Simulation summary

trigonal Ga2InAlO6 in P-3m1, +1.5% biaxial strain in the (10-10) plane by r2SCAN → calculated bandgap 2.41 eV
TlTaS3 in Pnma, +0.75% uniaxial strain along [100] by PBE0@PBE → calculated bandgap 1.91 eV [experimental value: unstrained TlTaS3 (chain structure of edge-sharing double octahedra, Pnma): band gap 0.78 eV (powder, optical measurement)]
rhombohedral ZnHfO3 in R32, +2.25% uniaxial strain along [0001], other dimensions held by PBEsol → calculated bandgap 3.23 eV
orthorhombic SnSi4Ge5 in Imm2, -1% biaxial strain in the (001) plane by GFN1-xTB (tight binding) (remark: doubtful: the gap is so narrow that the bands may be crossed or inverted) → calculated bandgap 0.07 eV
trigonal Li3CsS2 in P-3m1, +1% biaxial strain in the (0001) plane by GW (G0W0 from LDA) → calculated bandgap 4.39 eV
monoclinic Al2Ga4InYN8 in Pm, -1.2% uniaxial strain along [100] by PBE0@PBE → calculated bandgap 3.32 eV
tetragonal TiZrBa2O6 in P4/mmm by revPBE → calculated bandgap 2.24 eV [experimental value: TiZrBa2O6 (alloy, Pm-3m): band gap 3.3 eV (diffuse reflectance)]
monoclinic HfSSe in Cm by r2SCAN → calculated bandgap 0.46 eV
monoclinic ZnBe5O6 in Cm by RPBE → calculated bandgap 4.21 eV
alpha-Si3N4 in P31c, +2% biaxial strain in the (0001) plane by HSE06@PBE → calculated bandgap 5.70 eV [experimental value: unstrained Si3N4 (P31c): optical gap 5.6 eV (powder, diffuse reflectance edge)]
Ta2O5 in I4/mmm, at 6 GPa by r2SCAN → calculated bandgap 2.21 eV [experimental value: Ta2O5 (phase not stated) at ambient pressure: band gap 4.0 eV]
orthorhombic GeSi2O6 in C222, +0.8% biaxial strain in the (001) plane by HSE06@PBE → calculated bandgap 6.58 eV
TaW2MoN4 in P3m1, -1.2% biaxial strain in the (0001) plane by r2SCAN → calculated bandgap 0.00 eV
NaCl-type GaN by LAK → calculated bandgap 1.41 eV [experimental value: GaN (adamantine): band gap 3.4 eV (300 K)]
tetragonal B2PN in P-4m2, -0.8% biaxial strain in the (001) plane by GFN1-xTB (tight binding) → calculated bandgap 2.65 eV
tetragonal HfGeSi2O8 in I-4m2 by PBE0@PBE → calculated bandgap 3.62 eV
CdInAlTe4, sheet by HSE06@PBE → calculated bandgap 0.85 eV
trigonal Al10MoW in P312 by RPBE → calculated bandgap 0.00 eV
hexagonal Al2PI in P-6m2, on the lattice of Al2PBr by HSE06 → calculated bandgap 0.00 eV
Sn2GeSe6 in P-31m, at 4.5 GPa by r2SCAN → calculated bandgap 0.00 eV
hexagonal B4N3P in P-6m2 by r²SCAN+D3(BJ) → calculated bandgap 0.21 eV
V2O5 in I4/mmm, at 16 GPa by r2SCAN → calculated bandgap 0.00 eV [experimental value: V2O5 (Pmmn) at ambient pressure: band gap 2.3 eV]
wurtzite InAs in P63mc, at 3 GPa by HSE06 → calculated bandgap 0.49 eV [experimental value: InAs (wurtzite, P63mc): band gap 0.44 eV (nanostructure, 300 K, polarized photocurrent spectroscopy)]
anti-Ruddlesden-Popper Sr4P2O in I4/mmm, +4.5% biaxial strain in the (001) plane, other dimensions held by HSE06@PBE → calculated bandgap 1.91 eV